Formula  Space group  System  observed  Theory  Volume [Å³/atom]
orthorhombic ditantalum pentoxide (Ta$_{2}$O$_{5}$)  Pmmn  +1.5% biaxial strain in the (001) plane  unstrained Ta2O5 (Pmmm): volume 12.73 Å³/atom (diffraction)  PET-MAD-S 1.6 (machine-learned potential)  14.2
orthorhombic LaScAl$_{2}$O$_{6}$  Imm2  -  -  MACE-MPA-0 (machine-learned potential)  10.5
ilmenite-type ZnTiO3  R-3  -  -  PBEsol  10.3
orthorhombic HfZr$_{5}$Ti$_{4}$Si$_{6}$  Amm2  -  -  PBE  17.5
tetragonal Zr$_{4}$Cr$_{2}$C$_{3}$N$_{3}$  P4mm  spins alternating (100) planes  -  PBE  11.6
tetragonal MnFe$_{2}$Ni$_{9}$  P4/mmm  +2.25% biaxial strain in the (001) plane  -  PBEsol  10.9
famatinite-type Cu$_{3}$AsSe$_{4}$  -  +2% biaxial strain in the (001) plane  -  PET-OMat-S (machine-learned potential)  22.4
layered perovskite SRO214  -  +0.8% biaxial strain in the (001) plane  unstrained Sr2RuO4 (I4/mmm): volume 13.63 Å³/atom (295 K, diffraction)  MACE-MPA-0 (machine-learned potential)  14.2
rhombohedral Cu$_{4}$PtNi$_{2}$Al  R$\bar{3}$m  -  -  EAM (force field)  12.3
orthorhombic Ge$_{2}$NBr  Pmn2$_{1}$  -  -  LDA  17.9
orthorhombic LiH$_{2}$OCl  Cmcm  +0.75% biaxial strain in the (100) plane  unstrained LiH2OCl (Cmcm): volume 11.26 Å³/atom (173 K, diffraction)  r²SCAN  11.2
pilsenite (Bi4Te3)  R-3m  +1.5% biaxial strain in the (0001) plane  unstrained Bi4Te3 (R-3m): volume 34.22 Å³/atom (diffraction)  LDA  33.5
HfTiO4  Pmmm  -  -  PBE  11.7
hexagonal YH3O3  P63/m  -  volume 8.59 Å³/atom (diffraction)  PBE  8.8
rock-salt yttrium monosulphide  -  -  volume 20.65 Å³/atom (diffraction)  r²SCAN  21.0
rhombohedral CaSc$_{2}$NbO$_{6}$  R32  at 9 GPa  -  PBE  11.9
tetragonal Ba$_{3}$ZrTi$_{2}$O$_{9}$  P4/mmm  -1.5% biaxial strain in the (100) plane  -  SevenNet-0 (machine-learned potential)  13.7
monoclinic IrCo$_{2}$Pt  C2/m  +1% biaxial strain in the (001) plane  -  PET-OMat-S (machine-learned potential)  13.5
monoclinic Zr$_{2}$SnPtS$_{8}$  C2/m  -  -  PET-OMAD-S (machine-learned potential)  21.8
orthorhombic W$_{2}$IrNi  Pmmm  -  -  PET-OMat-S (machine-learned potential)  14.4
rhombohedral Sr$_{3}$InFeO$_{6}$  R$\bar{3}$c  -  -  PBE+U  14.4
rhombohedral AgCu$_{2}$Al  R$\bar{3}$m  at 4 GPa  -  EAM (force field)  14.0
Cd4HgS5  P3m1  +0.8% uniaxial strain along [0001]  -  Stillinger-Weber (force field)  25.0
tetragonal MnFeAl$_{2}$Sn$_{2}$  P$\bar{4}$m2  -3.6% biaxial strain in the (001) plane  -  MACE-MPA-0 (machine-learned potential)  16.7